{"compound": "Ag2Ni3In", "space_group": "R-3m", "system": "on the lattice of Mg2Ni3In", "method": "mBEEF", "calculated bandgap energy [eV]": 0.0}
{"compound": "Zn3S2Te", "space_group": "P3m1", "system": "-1% (0001) biaxial strain", "method": "DFT-r2SCAN", "lattice parameter along the a axis [angstrom]": 3.945, "c-axis lattice parameter [angstrom]": 9.829, "ρ_calc [g/cm3]": 4.861, "avg. NN distance r_NN [angstrom]": 2.371, "shortest Zn–X distance (X in the first shell) [angstrom]": 2.310, "maximum distance from Zn to its first-shell neighbors [angstrom]": 2.631}
{"compound": "Sr4AgAs", "space_group": "P2/m", "method": "r2SCAN+D3(BJ)", "Debye temperature derived from elastic moduli [K]": 143.5}
{"compound": "RbVOCl4", "space_group": "C2", "method": "DFT-HSE06", "VRH shear modulus G [GPa]": 2.98, "Hill-averaged Young's modulus [GPa]": 7.66, "Γ-point frequency of the computational cell's topmost phonon branch [1/cm]": 1114, "Poisson's ratio from the Hill-averaged bulk and shear moduli": 0.287, "longitudinal sound speed in the polycrystalline material [km s⁻¹]": 2.005, "isotropic aggregate V_S [km s⁻¹]": 1.097}
{"compound": "Na2ZnSnSTe3", "space_group": "Cm", "system": "using the Ag2ZnSnSTe3 cell parameters", "method": "DFT-PBEsol", "remark": "without LO-TO splitting", "highest phonon wavenumber at q = 0 (without LO–TO splitting) [1/cm]": 330}
{"compound": "InAlSe3", "space_group": "C2/m", "system": "6 GPa", "method": "rVV10", "remark": "without LO-TO splitting", "highest phonon wavenumber at q = 0 (without LO–TO splitting) [1/cm]": 392}
{"compound": "CdSnSb2", "space_group": "I-42d", "system": "+2.4% (100) biaxial strain", "method": "DFT-r2SCAN", "cell volume per atom [Å³/atom]": 36}
{"compound": "Ca2LaTaO6", "space_group": "R-3", "method": "DFT-PBEsol", "cell volume per atom [Å³/atom]": 14}
{"compound": "α-magnesium dihydride", "space_group": "P4_2/mnm", "system": "3 GPa", "method": "DFT-PBEsol", "remark": "without LO-TO splitting", "highest phonon wavenumber at q = 0 (without LO–TO splitting) [1/cm]": 1566}
{"compound": "InMnVBr6", "space_group": "P312", "method": "LDA+U", "DOS within ~0.2 eV of E_F [states/eV per atom]": 0.417, "electron spin polarization in an energy window around E_F [%]": 93.55, "largest local spin magnetic moment μ_spin [Bohr magnetons]": 4.489}
{"compound": "scandium(III) phosphate", "space_group": "Cmmm", "system": "using the ScSbO4 cell parameters", "method": "QSGW", "calculated bandgap energy [eV]": 2.9, "experiment": "unstrained ScPO4 (I41/amd): optical gap = 7.5 eV (powder, exciton peak in VUV luminescence excitation spectrum)"}
{"compound": "L10 CoPt", "space_group": "P4/mmm", "method": "PBEsol+DMFT", "maximum long-time d-shell magnetic moment in the paramagnetic phase [Bohr magnetons]": 1.391, "maximum short-time (τ = 0) d-shell moment [Bohr magnetons]": 1.845, "mass enhancement m*/m": 3.207}
{"compound": "Ta5Fe", "space_group": "P4/mmm", "system": "+2.4% (100) biaxial strain", "method": "EAM (force field)", "elastic strain energy [meV/atom]": 9.754, "avg. in-plane stress (+ = tension) [GPa]": 3.911}
{"compound": "aluminum orthoarsenate", "space_group": "I4_1/amd", "method": "DFT-PBEsol", "Γ-point frequency of the computational cell's topmost phonon branch [1/cm]": 914.8}
{"compound": "Sr3Sc2O5Se", "space_group": "P4/mmm", "system": "using the Sr3Sc2O5Te cell parameters", "method": "r2SCAN+D3(BJ)-ATM", "remark": "without LO-TO splitting", "highest phonon wavenumber at q = 0 (without LO–TO splitting) [1/cm]": 729}
{"compound": "beryllium monosulfide", "space_group": "P4/nmm", "system": "using the BeSe cell parameters", "method": "HSE06+BSE", "electron–hole binding energy of the lowest direct excitonic state [eV]": 0.527, "589 nm refractive index with excitonic contributions included": 2.255}
{"compound": "Zr3HfCN3", "space_group": "Amm2", "method": "DFT (LDA)", "cell volume per atom [Å³/atom]": 12}
{"compound": "GaAl2P2As", "space_group": "P3m1", "system": "1.5 GPa", "method": "GW (G₀W₀@HSE06)", "calculated minimum direct band gap [eV]": 2.997}
{"compound": "NbWSSe3", "space_group": "P3m1", "system": "4 GPa", "method": "rev-vdW-DF2", "calculated bandgap energy [eV]": 0.0}
{"compound": "Ta3V2CN4", "space_group": "P3m1", "method": "DFT-r2SCAN", "electron-phonon resistivity at 300 K [uOhm cm]": 32}
{"compound": "Hf4RhZn", "space_group": "P4/mmm", "system": "+1% (001) biaxial strain", "method": "DFT-PBEsol", "remark": "without LO-TO splitting", "highest phonon wavenumber at q = 0 (without LO–TO splitting) [1/cm]": 173}
{"compound": "Pb4Br4ICl3", "space_group": "Cm", "method": "DFT (LDA)", "electron effective mass m* [m_e]": 0.64}
{"compound": "Cs2PbBr4", "space_group": "C2/m", "system": "+1% biaxial strain in the (010) plane", "method": "DFT-PBEsol", "cell volume per atom [Å³/atom]": 39}
{"compound": "Au4In7Pd", "space_group": "P-43m", "method": "rSCAN", "cell volume per atom [Å³/atom]": 23}
{"compound": "MgIr2Sn2", "space_group": "P-3m1", "method": "RPA@r2SCAN", "ΔH_f [eV/atom]": -0.4}
{"compound": "BeHg4Se5", "space_group": "I-4", "method": "HISS+SOC", "calculated bandgap energy [eV]": 0.9}
{"compound": "YSc2In2N5", "space_group": "Cm", "system": "+4.5% (001) biaxial strain", "method": "DFT-r2SCAN", "calculated bandgap energy [eV]": 1.7}
{"compound": "AuSnBi", "space_group": "F-43m", "method": "DFT-PBEsol", "ΔH_f [eV/atom]": -0.1}
{"compound": "ScPd2Al3", "space_group": "P6/mmm", "method": "r2SCAN-L", "DOS within ~0.2 eV of E_F [states/eV per atom]": 0.434}
{"compound": "Ag2In2Zr2Te5Se", "space_group": "Pm", "method": "DFT-r2SCAN", "Γ-point frequency of the computational cell's topmost phonon branch [1/cm]": 204.0, "E_mix (ref. AgInZrTe3 and AgInZrSe3, both P21/m) [meV/atom]": 3.982}
{"compound": "β-cristobalite silicon(IV) oxide", "space_group": "I-42d", "system": "uniaxial strain ε = +2% along [110]", "method": "PET-MAD-S 1.6+D3(BJ) (machine-learned potential)", "cell volume per atom [Å³/atom]": 15, "experiment": "unstrained SiO2 (P3221): volume = 12.55 Å³/atom (diffraction)"}
{"compound": "AlBN2", "space_group": "Cm", "method": "DFT (LDA)", "cell volume per atom [Å³/atom]": 9}